DFT-HSE06 run on cubic ZrPd3 (Pm-3m, #221) finished: average volume per atom = 16 Å³ per atom [experimental value: ZrPd3 (P63/mmc): volume = 15.74 Å³/atom (diffraction)]
HSE06+D3(BJ) run on trigonal TaSn3S4Se4 (P3m1, #156) finished: average volume per atom = 23 Å³ per atom
vdW-DF3-opt2 run on orthorhombic In2GaN3 (Imm2, #44) finished: average volume per atom = 14 Å³ per atom
DFT (LDA) run on orthorhombic AlAg (Pmmn, #59) finished: average volume per atom = 16 Å³ per atom [experimental value: AlAg (R-3m): volume = 17.18 Å³/atom (diffraction)]
mBEEF run on RbKS (Pnma) finished: average volume per atom = 33 Å³ per atom
DFT-PBEsol run on trigonal CaBiAsO6 (P312, #149) finished: average volume per atom = 13 Å³ per atom
DFT-PBEsol run on tetragonal HfZrTa2V4Ge4 (I4mm, #107) finished: average volume per atom = 16 Å³ per atom
HISS run on tetragonal AgAl4 (I4/mmm, #139) finished: average volume per atom = 16 Å³ per atom
r2SCAN+D3(BJ) run on trigonal Hg4STe3 (P3m1, #156) finished: average volume per atom = 32 Å³ per atom
DFT-r2SCAN run on tetragonal Mg2ZnO3 (I4/mmm, #139), uniaxially strained by -1.2% along [110] finished: average volume per atom = 9 Å³ per atom
PET-MAD-S 1.6 (machine-learned potential) run on cubic Al3InSe4 (Pm-3m, #221), uniaxially strained by -0.8% along [110] finished: average volume per atom = 21 Å³ per atom
DFT-PBEsol run on Mg2Sn3 (R-3m) finished: average volume per atom = 24 Å³ per atom
EAM (force field) run on cubic ZrFe4Au (F-43m, #216), (001) plane strained biaxially by -1% finished: average volume per atom = 13 Å³ per atom
DFT-HSE06 run on rhombohedral HfZrCrMo3 (R3m, #160) finished: average volume per atom = 17 Å³ per atom
DFT-HSE06 run on ZnCuIr4Sn4 (C2/m) finished: average volume per atom = 18 Å³ per atom
HISS run on orthorhombic IrSbTe (Pmn2_1, #31) finished: average volume per atom = 23 Å³ per atom